Computed values

## Ba₃MoN₃ (space group P6₃/m)
HSE06 results
mean free path above which phonons carry half of the heat at 300 K (Boltzmann transport, HSE06): 42.0 nm
four-phonon scattering fraction for heat-carrying phonons at 300 K (BTE, HSE06): 11.4 %
HSE06 gain in phonon thermal conductivity at 300 K on removing isotope scattering: 0.3 %

## Rh₄Sc₅Si₆ (space group Immm)
r²SCAN+rVV10 results
calculated E_gap: 0.00 eV

## CuGe₂LaNi (space group P4/nmm)
linear response in r²SCAN results
electron-phonon coupling parameter λel-ph: 0.32

## In₃O₆Sn (space group R3̄)
r2SCAN results
E_f: -1.70 eV per atom

## N₅Nb₄ (space group I4/m), double counting: following, bands: pbesol, kelvin: 600
PBEsol+DMFT at 600 K results
remark: with mostly assumed scattering
DMFT power factor in the paramagnetic state at 600 K: 0.2 μW/(cm K²)
κe(600 K) from paramagnetic DMFT: 44.7 W m⁻¹ K⁻¹

## praseodymium bismuthide (PrBi) (space group Fm3̄m)
r²SCAN+rVV10 results
average volume per atom: 34.7 Å3/atom

## Hf4N3 (space group R-3m)
r2SCAN results
logarithmic moment ω_log of the Eliashberg spectral function at the r2SCAN level: 25.6 meV
λL (clean limit, r2SCAN): 58 nm
coherence length ξ of the defect-free superconductor calculated with the r2SCAN functional: 201 nm
superconducting gap variation over the Fermi surface (r2SCAN): 67 %
electron–phonon coupling constant times mean square phonon energy in r2SCAN: 771 meV²

## CNZr₄ (space group Imma)
r2SCAN results
square root of the Fermi-surface average of v_F²: 4.05 10⁵ m/s
a-axis plasma frequency: 3.26 eV
b-axis plasma frequency: 3.18 eV
ωp (E ∥ c): 3.13 eV

## Ba₂BiO₆Pb (space group C2/m), start: PBEsol
G₀W₀@PBEsol results
G_0W_0(PBEsol) QP spectral weight Z at the Fermi energy: 0.655
G0W0 band narrowing at the Fermi level (PBEsol starting point): -19 %
occupied quasiparticle bandwidth from one-shot GW on PBEsol: 9.01 eV

## Ba2GeTe2Se2 (space group P21/m)
r²SCAN+rVV10 results
E_f: -1.45 eV per atom

## Hf₂N₃Sc (space group P3̄m1)
r2SCAN results
superconducting gap variation over the Fermi surface (r2SCAN): 55 %
coherence length ξ of the defect-free superconductor calculated with the r2SCAN functional: 201 nm
λL (clean limit, r2SCAN): 35 nm
electron–phonon coupling constant times mean square phonon energy in r2SCAN: 1008 meV²
logarithmic average phonon frequency ω_log: 29.8 meV

## AlB2-type yttrium diboride
r²SCAN, at 300 K with vibrations results
r2SCAN volume at 300 K including vibrational effects: 12.28 Å3/atom
measured: volume = 11.98 Å³/atom (diffraction)

## ζ-N₃Ti₄
r2SCAN results
relative spread of the superconducting gap over the Fermi surface (r2SCAN, with any SOC correction): 52 %
r2SCAN London penetration depth λL in the clean limit, including any SOC correction: 67 nm
r2SCAN superconducting coherence length in the clean limit, including any spin-orbit correction: 118 nm
λ⟨ω²⟩ (r2SCAN, with any SOC correction): 949 meV²
logarithmic average phonon frequency ω_log in r2SCAN, including any spin-orbit correction: 34.7 meV
clean-limit depairing current density: 19.2 MA/cm²

## Nb₃Ni (space group Pm3̄n)
r2SCAN results
ρph(300 K) along the best-conducting direction (r2SCAN, SOC-corrected where applicable): 98.24 μΩ cm

## indium gallium zinc oxide (ZnInGaO₄) (space group R3m)
r2SCAN results
E_f: -1.87 eV per atom

## N₄Ta₃Ti (space group Pm3̄m)
r²SCAN, from the optical spectrum results
conduction-electron plasma energy: 10.35 eV